Calculated properties

We ran LAK on GaInNAs (space group Pmn21) and found that its mean density of states in a window of roughly ±0.4 eV centred on EF is 0.019 states/eV per atom.
We ran r2SCAN on fluorite-type Al2Cu (space group Fm-3m) and found that its bulk modulus K is 106 GPa. When Al2Cu (I4/mcm) is measured, the bulk modulus is 113.4 GPa (4.2 K, ultrasonic pulse-echo).
We ran r2SCAN on Sn₂CuAuPd (space group P3m1) and found that its mean density of states in a window of roughly ±0.2 eV centred on EF is 0.307 states/eV per atom, its isotropically averaged Drude plasma energy is 6.022 eV, its ωp (basal plane) is 6.577 eV, its Drude plasma energy ħω_p along the c axis is 4.719 eV, its ρ × λ (directional average) is 13.39 10⁻¹⁶ Ω m² and its ab-plane ρ × λ is 11.58 10⁻¹⁶ Ω m².
When LaSc2NS2 (space group P-3m1) is calculated with MACE-MPA-0 (machine-learned potential), the ΔEf is -1.84 eV per atom.
We ran r²SCAN+rVV10 on NiAlMo₂ (space group Cmmm) and found that its mean Fermi speed is 4.342 10⁵ m/s, its DOS spin polarization near EF is -19.32 % and its largest local spin magnetic moment μ_spin is 0.358 μ_B.
When cadmium(II) oxide (space group Fm3̄m) is calculated with HSE06, the calculated min. direct gap is 2.147 eV. In experiments on it, the smallest direct gap is 2.29 eV (polycrystal, optical, degenerate n-type, annealed at 1000 C, Burstein-shifted, photocurrent spectroscopy).
We ran PET-MAD-S 1.6 (machine-learned potential) on ordered Sr₀.₅Ca₀.₅ZnCl₄ (space group I4̄) and found that its V/N is 24.4 Å^3/atom.
We ran r2SCAN on MnEuSbF (space group Pmmn) (at a pressure of 1.5 GPa) (remark: without LO-TO splitting) and found that its highest Γ-point phonon frequency is 266 1/cm.